[r²SCAN] ordered WSe0.5Te1.5, 2D form (remark: without LO-TO splitting): ω_max(Γ) = 266 1/cm
[GGA-PBEsol] SiGe7 (space group P-43m), +0.8% biaxial strain in the (111) plane (remark: without LO-TO splitting): ω_max(Γ) = 378 1/cm
[SevenNet-0 (machine-learned potential)] RbZn2BO3Br2 (space group #155) (remark: without LO-TO splitting): ω_max(Γ) = 1211 1/cm
[GGA-PBEsol] w-AlN, (0001) in-plane biaxial strain of +0.75% (remark: without LO-TO splitting): ω_max(Γ) = 709 1/cm; vs experiment: AlN (F-43m): highest zone-centre phonon = 646 cm⁻¹ (film, infrared spectroscopic ellipsometry)